Computed values

## CaAu2 intermetallic in Imma, on the lattice of CaZn2
OFR2 results
density of states within about 0.2 eV of the Fermi level: 0.343 states/eV per atom

## AlIn3O4Cl4 in Fmm2
r2SCAN+D3(BJ) results
electron effective mass: 0.37 m_e

## KGaGeS4 in I-4
MACE-MPA-0 (machine-learned potential) results
bulk modulus: 23 GPa

## nickel tin oxide (Ni2SnO4) in Fd-3m, on the lattice of Ni2GeO4
mBEEF results
magnetic moment: 0.57 μB/atom

## Ta5W4 intermetallic in P-3m1
AM05 results
computed band gap: 0.00 eV

## strontium copper silicide (SrCuSi3) in I4mm
MACE-MPA-0 (machine-learned potential) results
elastic constant C44: 51.38 GPa
Poisson's ratio (Hill average): 0.300
longitudinal speed of sound in a polycrystal: 5.519 km/s
transverse speed of sound in a polycrystal: 2.948 km/s
elastic Debye temperature: 372.3 K

## iridium monoboride in P6_3/mmc
DFT-HSE06 results
remark: without LO-TO splitting
highest zone-center phonon: 656 cm-1

## magnesium tantalum nitride (MgTaN2) in R-3m
DFT-PBEsol results
elastic constant C13: 105.4 GPa
elastic constant C33: 430.0 GPa
elastic constant C44: 133.8 GPa
Drude plasma energy (mean over directions): 5.624 eV
Drude plasma energy (in the basal plane): 6.553 eV
Drude plasma energy (along c): 2.998 eV

## In6PSb5 in P3m1, on the lattice of Ga6PSb5
sX-LDA results
computed band gap: 0.00 eV

## CuBS2 in I-42d, -1% uniaxial strain along [110]
DFT-r2SCAN results
computed band gap: 1.99 eV
expt.: CuBS2 (I-42d): optical gap 3.61 eV (at an unstated temperature, by diffuse reflectance, on a powder)

## GaBP2 in P-4m2, -0.8% uniaxial strain along [100]
HSEsol results
computed band gap: 0.99 eV

## Rb2SeBr4 in I4/mmm, +2% biaxial strain in the (110) plane
DFT-PBEsol results
remark: without LO-TO splitting
highest zone-center phonon: 180 cm-1